{"formula": "ScPt2Au", "sg": "P4/mmm", "xc": "WC", "calculated band gap [eV]": 0.00}
{"formula": "RbLiGeF6", "sg": "P312", "xc": "SevenNet-l3i5 (machine-learned potential)", "volume [Å³ per atom]": 16.2}
{"formula": "ordered MoS0.5Te1.5", "sg": "P3m1", "case": "(0001) biaxial strain, ε = +2%", "xc": "PBEsol+DMFT", "maximum long-time d-shell magnetic moment in the paramagnetic phase [μB]": 0.127, "maximum equal-time d-shell moment [μB]": 1.801, "quasiparticle mass enhancement factor m*/mb": 1.153}
{"formula": "NaZr2Cl6", "sg": "P-31m", "case": "on the lattice of NaTi2Cl6", "xc": "LDA", "D(E) averaged from about 0.2 eV below to about 0.2 eV above EF [states/eV per atom]": 0.998}
{"formula": "Ce2NOCl", "sg": "P2/m", "xc": "PBEsol", "total magnetic moment per atom [μB per atom]": 0.40}
{"formula": "NaHgF3", "sg": "R3c", "xc": "B3PW91", "volume [Å³ per atom]": 15.5}
{"formula": "Ni5CuGa4", "sg": "P4/mmm", "xc": "PBEsol", "D(E) averaged from about 0.2 eV below to about 0.2 eV above EF [states/eV per atom]": 0.500}
{"formula": "Ti2VMoS8", "sg": "Pmm2", "xc": "r2SCAN+rVV10", "D(E) averaged from about 0.4 eV below to about 0.4 eV above EF [states/eV per atom]": 0.384}
{"formula": "SiC (silicon carbide)", "sg": "Cm", "experiment": "SiC (R3m): volume = 10.33 Å³/atom (diffraction)", "xc": "r2SCAN", "volume [Å³ per atom]": 11.3}
{"formula": "ScFeC2", "sg": "Amm2", "xc": "MACE-MPA-0 (machine-learned potential)", "volume [Å³ per atom]": 10.6}
{"formula": "Rh3Ag2Cu2", "sg": "I4mm", "xc": "SevenNet-0 (machine-learned potential)", "bulk modulus [GPa]": 141}
{"formula": "CaFeOTe", "sg": "P21/m", "case": "-1% biaxial strain in the (001) plane", "xc": "PBEsol", "volume [Å³ per atom]": 19.1}